DFT results

A-type La2O3(0001), 18.1 Å film; HSE06@PBE; electron affinity: 0.9 eV [experiment: La2O3 (P-3m1): electron affinity 1.9 eV]
zinc-blende GaP(110) [#216], 9.7 Å film; LAK; electron affinity: 4.1 eV [experiment: electron affinity 3.74 eV ((110) face, photoemission ionisation energy less the band gap)]
InAlPBi(11-20) [#160], 4.3 Å film; GGA-PBEsol; electron affinity: 3.6 eV
Ge2SiH, 2D sheet, with Cl for the outermost H; WC; electron affinity: 4.9 eV
ZnTe(10-10) [#186], 11.1 Å film; GGA-PBEsol; electron affinity: 3.8 eV [experiment: ZnTe (cubic, F-43m): electron affinity 3.53 eV (298 K)]
WMoSe4 [#51], 2D sheet, 1 layer; GGA-PBE; electron affinity: 3.6 eV
ZnGa2S4 [I-42m], (101) surface, 4.6 Å film; PBE+D3(BJ); electron affinity: 4.0 eV
CrTaO4 [Pmn21], (100) surface, 4.5 Å film; GGA-PBEsol; electron affinity: 5.2 eV